Calculated properties

## Sr₂TiFeO₆ (space group P4/mmm, tetragonal)
PBEsol results
theoretical band gap: 0.00 eV

## AgCuCl₂ (space group P3m1, trigonal), +1.2% biaxial strain in the (0001) plane
GFN1-xTB (tight binding) results
lowest optical phonon frequency at Γ (imaginary shown as negative): 40.48 cm⁻¹

## SnCdSe₂, isolated sheet, on the lattice of SnHgSe2
PBEsol results
theoretical band gap: 1.53 eV

## CdZnIn₄O₈ (space group F4̄3m, cubic), +1.5% uniaxial strain along [001], other dimensions held
r2SCAN results
remark: doubtful
harmonic mean of the directional hole effective masses: 2.664 m_e

## PbSnAs₂ (space group R3m, rhombohedral), -1.6% biaxial strain in the (0001) plane
PBE+D3(BJ) results
remark: doubtful: the gap is so narrow that the bands may be crossed or inverted
theoretical band gap: 0.14 eV

## As₂Sb₂SeTe₅ (space group Pm, monoclinic)
PBE results
mean distance d_avg of the 6 nearest atoms from the As site: 2.916 Å

## GaAlN2 (space group P3m1), -1.5% biaxial strain in the (0001) plane
r2SCAN results
electron band mass: 0.26 m_e

## MoCrNi₂ (space group P4/mmm, tetragonal), -2.4% biaxial strain in the (001) plane
PET-MAD-S 1.6 (machine-learned potential) results
strain energy E_s: 19.26 meV/atom
average in-plane stress (σ_xx + σ_yy)/2 (tensile > 0): -10.85 GPa

## Au (space group Fm3̄m, cubic)
PBE results
elastic tensor component C44: 27.96 GPa
Poisson's ratio (Voigt–Reuss–Hill average): 0.433
isotropic aggregate V_P: 3.024 km s⁻¹
isotropic aggregate V_S: 1.039 km s⁻¹
elastic-constant Debye temperature T_D: 133.8 K
lab value: C44 42.4 GPa (single crystal, 300 K), Poisson's ratio 0.42 (fcc, as drawn), longitudinal speed of sound 3240 m/s, or 3.24 km/s (293 K, hard-drawn), transverse speed of sound 1200 m/s (293 K, hard-drawn), Debye temperature 175 K (Bloch-Grüneisen fit to resistivity)

## stannite-type Cu₂ZnSnSe₄, +1.5% biaxial strain in the (100) plane, other dimensions held
PET-MAD-S 1.6 (machine-learned potential) results
remark: without LO-TO splitting
highest optical phonon frequency at Γ: 208 cm⁻¹
lab value: unstrained Cu2ZnSnSe4 (I-4): highest zone-centre phonon 236 cm⁻¹ (powder, Raman)

## YScAlN₃ (space group C2/m, monoclinic), +2.4% uniaxial strain along [001]
MACE-MPA-0 (machine-learned potential) results
strain energy E_s: 3.314 meV/atom
stress along the uniaxial loading direction (positive for tension): 3.447 GPa

## Co3Ir2Si10 (space group R-3m)
PBEsol results
density of states within about 0.4 eV of the Fermi energy: 0.339 states/eV per atom

## Nb3MoCo12 (space group P4/mmm)
PBE results
density of states within about 0.4 eV of the Fermi energy: 1.018 states/eV per atom

## Hf₆AlSiC₄ (space group P6̄m2, hexagonal)
PET-MAD-S 1.6 (machine-learned potential) results
lowest optical phonon frequency at Γ (imaginary shown as negative): 44.67 cm⁻¹

## NaCu₂ (space group Fd3̄m, cubic)
PBEsol results
remark: doubtful; without LO-TO splitting
highest optical phonon frequency at Γ: 248 cm⁻¹

## Zn₄S₃Se (space group Pm, monoclinic)
PBEsol results
static relative permittivity: 9.2

## WSSe (space group R3m, rhombohedral)
LDA results
theoretical band gap: 0.77 eV
lab value: WSSe (R3m): optical gap 1.84 eV (film, 1 layer, photoluminescence band centre)

## Ag₂Hg₂Cl₃Br (space group Pmm2, orthorhombic)
PBE results
ΔE_f: -0.39 eV per atom

## Cd₂HfPbO₆ (space group I4/m, tetragonal)
PBE results
density ρ: 8.574 g/cm^3
mean nearest-neighbour distance: 2.141 Å
lattice parameter a: 5.797 Å
unit cell dimension c: 8.144 Å
mean distance d_avg of the 6 nearest atoms from the Pb site: 2.169 Å

## GaScAl₂O₆ (space group R3, rhombohedral), -1.6% biaxial strain in the (11-20) plane
MACE-MPA-0 (machine-learned potential) results
strain energy E_s: 5.592 meV/atom
average in-plane stress (σ_xx + σ_yy)/2 (tensile > 0): -5.851 GPa

## Mo₂SSe₃ (space group P6̄m2, hexagonal), +0.75% biaxial strain in the (0001) plane
PET-MAD-S 1.6+D3(BJ) (machine-learned potential) results
strain energy E_s: 1.360 meV/atom
average in-plane stress (σ_xx + σ_yy)/2 (tensile > 0): 1.432 GPa

## bcc Nb
GFN1-xTB (tight binding) results
bulk elastic modulus: 101 GPa
lab value: bulk modulus 173.03 GPa (low-temperature limit)

## MnPtAs (space group F4̄3m, cubic), spins ferromagnetic
PBEsol results
magnetic moment per atom: 1.33 μ_B/atom

## In₄GaBP₆ (space group Cm, monoclinic)
LDA results
harmonic mean of the directional hole effective masses: 0.130 m_e

## MgCdSSe (space group R3m, rhombohedral)
LDA results
theoretical band gap: 0.69 eV

## RhCu₂Al₆ (space group C2/m, monoclinic)
PET-OMat-S (machine-learned potential) results
remark: without LO-TO splitting
highest optical phonon frequency at Γ: 389 cm⁻¹

## Ge₂C₃ (space group R3̄m, rhombohedral)
r2SCAN results
density ρ: 5.623 g/cm^3
mean nearest-neighbour distance: 1.788 Å
lattice parameter a: 2.621 Å
unit cell dimension c: 54.00 Å
mean distance d_avg of the 4 nearest atoms from the C site: 1.667 Å

## Zn₅HgS₆ (space group P3m1, trigonal)
SevenNet-0 (machine-learned potential) results
ΔE_f: -0.68 eV per atom

## AlB₃P₄ (space group P4̄3m, cubic), +1.5% uniaxial strain along [111], other dimensions held
PBEsol results
theoretical band gap: 0.76 eV

## ZrSiC2 (space group P3m1)
PET-OMat-S (machine-learned potential) results
ΔE_f: -0.04 eV per atom

## ZrPt₃Se₈ (space group P2/m, monoclinic), -0.8% biaxial strain in the (001) plane
LDA results
theoretical band gap: 0.00 eV

## NbMoSe₃S (space group P3m1, trigonal), +3% biaxial strain in the (0001) plane
LDA results
N(E_F): 0.529 states/eV per atom